Tb2Au5F21 (P-1): theory against experiment

### Volume
| source | value | notes |
|---|---|---|
| r²SCAN | 15.03 Å³/atom | calculated |
| experiment | 15.35 Å³/atom | diffraction |